Relaxed structures from a DFT study of interstitial Al in GaN (P63mc)

They can include metastable forms, forms that only their symmetry keeps from distorting, and reference structures, such as a clean host or a free molecule. Many lattices were held, and may come from another functional.

A supercell with the defect (1 Al, 36 Ga and 36 N atoms, charge +1), relaxed in r2SCAN:
73
Lattice="9.567 0 0 4.7835 8.2853 0 0 0 10.3854" pbc="T T T"
Ga 3.258 1.87 0.02
Ga 6.314 1.87 0.02
Ga 7.917 4.647 0.021
Ga 11.222 4.647 0.021
Ga 6.389 7.294 0.021
Ga 12.75 7.294 0.021
N 3.248 1.873 1.944
N 6.313 1.872 1.944
N 7.908 4.633 1.944
N 11.221 4.634 1.944
N 6.375 7.289 1.944
N 12.754 7.289 1.944
N 4.781 4.598 1.956
N 9.564 7.36 1.955
N 9.564 1.837 2.098
Ga 1.72 0.842 2.414
Ga 7.841 0.842 2.413
Ga 9.564 3.826 2.413
Ga 4.78 0.912 2.628
Ga 3.203 3.688 2.62
Ga 6.358 3.687 2.62
Ga 4.781 6.42 2.621
Ga 7.974 6.442 2.628
Ga 11.155 6.443 2.628
Al 9.567 1.839 4.095
N 1.648 0.891 4.36
N 7.924 0.891 4.359
N 9.57 3.742 4.359
N 4.786 0.924 4.574
N 3.188 3.68 4.571
N 6.385 3.68 4.571
N 4.786 6.449 4.571
N 7.972 6.443 4.575
N 11.167 6.443 4.575
Ga 3.16 1.826 5.163
Ga 6.411 1.826 5.163
Ga 4.786 4.603 5.199
Ga 8.004 4.584 5.163
Ga 11.135 4.585 5.163
Ga 6.379 7.399 5.163
Ga 9.569 7.365 5.192
Ga 12.76 7.4 5.163
Ga 9.569 1.843 6.304
N 3.156 1.824 7.147
N 6.406 1.824 7.147
N 4.781 4.599 7.146
N 7.996 4.58 7.147
N 11.133 4.58 7.146
N 6.371 7.393 7.147
N 9.564 7.361 7.14
N 12.758 7.394 7.147
Ga 4.781 0.917 7.757
Ga 3.184 3.677 7.774
Ga 6.377 3.677 7.774
Ga 4.781 6.443 7.774
Ga 7.969 6.441 7.757
Ga 11.159 6.441 7.757
Ga 1.728 0.838 8.02
Ga 7.833 0.838 8.021
Ga 9.565 3.84 8.021
N 9.565 1.839 8.093
N 4.786 0.915 9.709
N 3.197 3.686 9.725
N 6.376 3.685 9.725
N 4.787 6.438 9.725
N 7.98 6.447 9.709
N 11.16 6.448 9.709
N 1.677 0.875 9.945
N 7.896 0.875 9.946
N 9.57 3.776 9.946
Ga 9.57 1.843 10.29
Ga 4.786 4.603 10.381
Ga 9.57 7.365 10.373

A supercell with the defect (1 Al, 96 Ga and 96 N atoms, charge +1), relaxed in r2SCAN:
193
Lattice="12.756 0 0 6.378 11.047 0 0 0 15.5782" pbc="T T T"
Ga 6.379 1.843 0.001
Ga 12.756 1.841 0.007
Ga 4.795 4.609 0.005
Ga 7.963 4.609 0.005
Ga 6.379 7.352 0.005
Ga 9.566 7.363 0.001
Ga 12.757 7.372 0.002
Ga 15.948 7.363 0.001
Ga 11.169 10.123 0.002
Ga 14.345 10.123 0.002
N 3.247 1.865 1.895
N 9.507 1.866 1.894
N 11.109 4.641 1.895
N 14.4 4.64 1.895
N 7.98 10.061 1.895
N 17.531 10.061 1.894
N 6.377 1.847 1.956
N 4.79 4.606 1.96
N 7.964 4.606 1.96
N 6.377 7.355 1.96
N 9.561 7.36 1.957
N 12.755 7.364 1.959
N 15.95 7.36 1.956
N 11.161 10.125 1.959
N 14.35 10.125 1.959
N 12.755 1.84 2.082
Ga 1.745 0.831 2.421
Ga 11.008 0.831 2.421
Ga 12.754 3.856 2.422
Ga 4.803 0.919 2.596
Ga 7.951 0.919 2.595
Ga 3.198 3.687 2.582
Ga 6.377 3.685 2.602
Ga 9.556 3.687 2.582
Ga 4.786 6.441 2.602
Ga 7.969 6.441 2.602
Ga 11.151 6.461 2.596
Ga 14.36 6.461 2.596
Ga 6.377 9.192 2.582
Ga 9.577 9.187 2.596
Ga 12.755 9.205 2.6
Ga 15.934 9.186 2.595
Al 12.756 1.84 4.093
N 1.648 0.891 4.351
N 11.109 0.89 4.351
N 12.757 3.741 4.353
N 3.179 3.676 4.544
N 9.578 3.676 4.544
N 6.379 9.218 4.544
N 4.782 0.924 4.553
N 7.975 0.924 4.552
N 6.379 3.685 4.557
N 4.786 6.443 4.557
N 7.971 6.443 4.557
N 11.16 6.44 4.553
N 14.353 6.44 4.553
N 9.563 9.206 4.553
N 12.757 9.206 4.555
N 15.95 9.206 4.553
Ga 3.164 1.828 5.162
Ga 6.378 1.844 5.189
Ga 9.593 1.828 5.162
Ga 4.778 4.6 5.192
Ga 7.979 4.6 5.192
Ga 11.186 4.587 5.163
Ga 14.327 4.587 5.162
Ga 6.379 7.372 5.192
Ga 9.565 7.363 5.19
Ga 12.757 7.363 5.19
Ga 15.948 7.363 5.19
Ga 11.16 10.127 5.19
Ga 14.353 10.127 5.19
Ga 7.972 10.155 5.163
Ga 17.541 10.155 5.162
Ga 12.758 1.838 6.3
N 3.162 1.827 7.145
N 6.377 1.844 7.143
N 9.593 1.828 7.145
N 4.772 4.596 7.15
N 7.982 4.596 7.15
N 11.185 4.586 7.147
N 14.326 4.586 7.146
N 6.377 7.376 7.149
N 9.563 7.362 7.144
N 12.755 7.361 7.147
N 15.948 7.361 7.143
N 11.159 10.127 7.147
N 14.352 10.127 7.147
N 7.97 10.154 7.147
N 17.541 10.155 7.145
Ga 4.792 0.922 7.785
Ga 7.963 0.922 7.784
Ga 3.179 3.676 7.8
Ga 6.377 3.684 7.786
Ga 9.576 3.676 7.801
Ga 4.785 6.442 7.786
Ga 7.97 6.442 7.786
Ga 11.155 6.45 7.785
Ga 14.356 6.45 7.785
Ga 6.378 9.216 7.801
Ga 9.569 9.196 7.785
Ga 12.755 9.205 7.785
Ga 15.942 9.196 7.785
Ga 1.733 0.838 8.021
Ga 11.023 0.84 8.02
Ga 12.755 3.843 8.021
N 12.756 1.841 8.08
N 4.791 0.924 9.742
N 7.966 0.924 9.742
N 6.379 3.683 9.738
N 4.785 6.444 9.738
N 7.973 6.444 9.739
N 11.156 6.449 9.742
N 14.357 6.448 9.742
N 9.568 9.198 9.742
N 12.757 9.206 9.737
N 15.945 9.198 9.742
N 3.184 3.679 9.762
N 9.574 3.679 9.762
N 6.379 9.213 9.762
N 1.681 0.871 9.927
N 11.077 0.871 9.925
N 12.757 3.782 9.926
Ga 12.757 1.842 10.339
Ga 6.379 1.843 10.38
Ga 4.79 4.606 10.381
Ga 7.968 4.606 10.381
Ga 6.379 7.358 10.381
Ga 9.566 7.364 10.381
Ga 12.757 7.366 10.379
Ga 15.948 7.364 10.381
Ga 11.163 10.126 10.379
Ga 14.35 10.126 10.378
Ga 3.237 1.852 10.46
Ga 9.521 1.852 10.46
Ga 11.129 4.639 10.46
Ga 14.384 4.639 10.46
Ga 7.987 10.08 10.46
Ga 17.526 10.08 10.46
N 6.377 1.843 12.335
N 12.755 1.84 12.348
N 4.791 4.606 12.334
N 7.964 4.606 12.334
N 6.377 7.354 12.334
N 9.564 7.362 12.335
N 12.755 7.366 12.333
N 15.947 7.362 12.335
N 11.163 10.124 12.333
N 14.348 10.124 12.333
N 3.205 1.847 12.399
N 9.55 1.847 12.399
N 11.146 4.612 12.399
N 14.364 4.612 12.399
N 7.974 10.107 12.399
N 17.537 10.107 12.398
Ga 1.587 0.923 12.984
Ga 4.8 0.91 12.987
Ga 7.955 0.91 12.986
Ga 11.167 0.923 12.984
Ga 3.21 3.694 12.995
Ga 6.377 3.682 12.979
Ga 9.544 3.694 12.995
Ga 12.755 3.673 12.984
Ga 4.784 6.442 12.979
Ga 7.971 6.443 12.979
Ga 11.161 6.462 12.987
Ga 14.35 6.462 12.987
Ga 6.377 9.179 12.995
Ga 9.583 9.195 12.987
Ga 12.755 9.205 12.976
Ga 15.928 9.194 12.986
N 4.801 0.909 14.933
N 7.957 0.909 14.933
N 3.209 3.693 14.934
N 6.379 3.681 14.937
N 9.548 3.694 14.934
N 4.784 6.444 14.937
N 7.974 6.444 14.937
N 11.164 6.464 14.933
N 14.35 6.464 14.933
N 6.379 9.183 14.934
N 9.586 9.197 14.933
N 12.757 9.206 14.935
N 15.928 9.197 14.933
N 1.593 0.921 14.967
N 11.164 0.921 14.967
N 12.756 3.68 14.967
Ga 3.22 1.853 15.528
Ga 9.537 1.853 15.528
Ga 11.137 4.624 15.529
Ga 14.376 4.623 15.529
Ga 7.978 10.094 15.528
Ga 17.535 10.094 15.528

A supercell with the defect (1 Al, 36 Ga and 36 N atoms, charge +1), relaxed in HSE06 with r2SCAN's correction to the forces for the k-mesh:
73
Lattice="9.5511 0 0 4.7755 8.2715 0 0 0 10.3603" pbc="T T T"
Ga 3.252 1.867 0.02
Ga 6.304 1.867 0.02
Ga 7.904 4.638 0.02
Ga 11.203 4.639 0.021
Ga 6.378 7.282 0.021
Ga 12.729 7.282 0.021
N 3.242 1.869 1.939
N 6.303 1.868 1.939
N 7.895 4.626 1.939
N 11.201 4.627 1.939
N 6.365 7.278 1.939
N 12.732 7.278 1.939
N 4.773 4.591 1.952
N 9.548 7.348 1.952
N 9.548 1.834 2.092
Ga 1.718 0.841 2.407
Ga 7.828 0.841 2.406
Ga 9.549 3.822 2.406
Ga 4.773 0.911 2.621
Ga 3.197 3.682 2.612
Ga 6.349 3.681 2.612
Ga 4.773 6.411 2.613
Ga 7.96 6.431 2.621
Ga 11.137 6.432 2.621
Al 9.551 1.837 4.081
N 1.647 0.889 4.348
N 7.909 0.889 4.348
N 9.554 3.739 4.347
N 4.778 0.923 4.565
N 3.182 3.674 4.56
N 6.374 3.675 4.56
N 4.778 6.438 4.56
N 7.959 6.432 4.565
N 11.149 6.433 4.565
Ga 3.155 1.824 5.15
Ga 6.401 1.824 5.15
Ga 7.99 4.576 5.149
Ga 11.117 4.577 5.149
Ga 6.367 7.387 5.15
Ga 12.74 7.388 5.15
Ga 4.778 4.596 5.185
Ga 9.553 7.353 5.178
Ga 9.553 1.843 6.291
N 3.15 1.82 7.132
N 6.396 1.82 7.132
N 4.773 4.591 7.13
N 7.984 4.57 7.132
N 11.113 4.571 7.132
N 9.548 7.348 7.124
N 6.361 7.381 7.132
N 12.736 7.382 7.132
Ga 4.773 0.915 7.737
Ga 7.957 6.429 7.738
Ga 11.141 6.43 7.737
Ga 3.179 3.671 7.755
Ga 6.367 3.671 7.755
Ga 4.773 6.432 7.755
Ga 1.73 0.833 8.005
Ga 7.817 0.834 8.005
Ga 9.549 3.835 8.006
N 9.549 1.834 8.067
N 4.778 0.914 9.687
N 3.192 3.68 9.703
N 6.365 3.679 9.703
N 4.779 6.428 9.703
N 7.967 6.436 9.687
N 11.141 6.437 9.687
N 1.673 0.874 9.923
N 7.883 0.874 9.923
N 9.554 3.768 9.923
Ga 9.553 1.839 10.26
Ga 9.553 7.353 10.348
Ga 4.778 4.596 10.356

A supercell with the defect (1 Al, 36 Ga and 36 N atoms, charge +1), relaxed in PBEsol with r2SCAN's correction to the forces for the k-mesh:
73
Lattice="9.5416 0 0 4.7708 8.2633 0 0 0 10.3637" pbc="T T T"
Ga 3.25 1.866 0.019
Ga 6.296 1.866 0.019
Ga 7.895 4.635 0.019
Ga 11.193 4.636 0.02
Ga 6.372 7.273 0.019
Ga 12.717 7.273 0.019
N 3.24 1.869 1.938
N 6.294 1.869 1.939
N 7.884 4.622 1.938
N 11.193 4.623 1.939
N 6.358 7.266 1.939
N 12.72 7.267 1.939
N 4.767 4.586 1.953
N 9.539 7.341 1.951
N 9.538 1.832 2.084
Ga 1.719 0.837 2.404
Ga 7.816 0.838 2.404
Ga 9.538 3.821 2.404
Ga 4.767 0.909 2.625
Ga 3.194 3.678 2.617
Ga 6.341 3.678 2.617
Ga 4.768 6.403 2.617
Ga 7.953 6.425 2.625
Ga 11.125 6.426 2.625
Al 9.542 1.835 4.075
N 1.648 0.887 4.35
N 7.9 0.888 4.351
N 9.545 3.737 4.351
N 4.774 0.923 4.567
N 3.18 3.671 4.562
N 6.368 3.671 4.562
N 4.774 6.432 4.562
N 7.951 6.426 4.567
N 11.139 6.426 4.567
Ga 3.152 1.822 5.156
Ga 6.395 1.823 5.156
Ga 4.773 4.592 5.189
Ga 7.983 4.572 5.156
Ga 11.106 4.572 5.156
Ga 9.544 7.346 5.181
Ga 6.361 7.381 5.156
Ga 12.728 7.381 5.156
Ga 9.547 1.838 6.288
N 3.147 1.819 7.132
N 6.387 1.82 7.131
N 4.768 4.586 7.131
N 7.974 4.566 7.132
N 11.104 4.567 7.131
N 9.539 7.34 7.124
N 6.354 7.372 7.132
N 12.723 7.373 7.132
Ga 4.768 0.913 7.741
Ga 7.949 6.423 7.741
Ga 11.129 6.423 7.741
Ga 3.176 3.667 7.758
Ga 6.36 3.667 7.758
Ga 4.768 6.425 7.759
Ga 1.725 0.833 8.004
Ga 7.811 0.835 8.003
Ga 9.539 3.828 8.003
N 9.539 1.832 8.084
N 4.773 0.912 9.687
N 3.189 3.677 9.704
N 6.358 3.676 9.704
N 4.774 6.421 9.704
N 7.96 6.431 9.688
N 11.129 6.432 9.688
N 1.674 0.872 9.926
N 7.874 0.872 9.926
N 9.545 3.767 9.926
Ga 9.544 1.838 10.269
Ga 4.773 4.591 10.361
Ga 9.544 7.346 10.353
